Calculated properties

cubic Y2Si2O7 (Fd-3m, cubic) / HSE / mean atomic volume 10 Å3/atom; vs experiment: Y2Si2O7 (C2/m): volume = 12.92 Å³/atom (280 K, diffraction)
LaMgNi4 (F-43m), (331) surface, no spin / r2SCAN+rVV10 / surface energy per unit area 1.7 J m⁻²
Li2PtAl (F-43m) / r²SCAN / density 7.21 g/cm³ / E_hull (compound itself excluded from the hull) -17 meV/atom / cohesive energy 3.83 eV per atom / DOS at EF 0.33 per eV per atom
2H-NbS2 / r2SCAN+rVV10 / maximum magnetic moment on an individual atom 0.42 Bohr magnetons / μ_0M_s 0.00 T / FM stabilisation energy against the most favourable competing order -6 meV per magnetic atom
Cs5AgO2Te (P4/mmm) / r²SCAN / mean atomic volume 39 Å3/atom
rhombohedral ordered Mg0.5Hg0.5Te (R3m, rhombohedral) / r2SCAN+rVV10 / rigidity modulus 13 GPa / tensile modulus 35 GPa
monoclinic As2TeS2 (C2, monoclinic) / HSE06, with r2SCAN's spin-orbit correction / calculated absorber band gap in the cell 1.59 eV
chalcopyrite-type ZnSiP2 / r²SCAN / calculated Eg 1.6 eV; vs experiment: band gap = 2.1 eV (chalcopyrite, earlier experiments on single crystals)
monoclinic Ag3SbS3 (P2_1/c, monoclinic) / HSE / mean atomic volume 23 Å3/atom; vs experiment: volume = 21.49 Å³/atom (diffraction)
tetragonal Ba3Ti3O8 (P4/mmm, tetragonal) / r²SCAN / mean atomic volume 14 Å3/atom
orthorhombic RbEr2Cu3Se5 (Cmcm, orthorhombic) / r2SCAN+rVV10 / formation energy per atom -1.3 eV per atom
orthorhombic TbNiSi (Pnma, orthorhombic) / r²SCAN / mean atomic volume 17 Å3/atom
monoclinic Sr2FeTaO6 (P2_1/c, monoclinic) / UppASD on a fit to orders in HSE06 / antiferromagnetic ordering temperature T_N taken for the spin dynamics 36 K
NbP (I41md), (114) surface / r²SCAN / surface energy per unit area 2.5 J m⁻²
tetragonal ZrTi2Al5 (I4/mmm, tetragonal), (100) face / r²SCAN / WF 4.2 eV
CuCdVO4 (Cmcm) / derived from the RPA on formation and cohesion (on r2SCAN's orbitals) / formation energy per oxygen atom in the random phase approximation -2.97 eV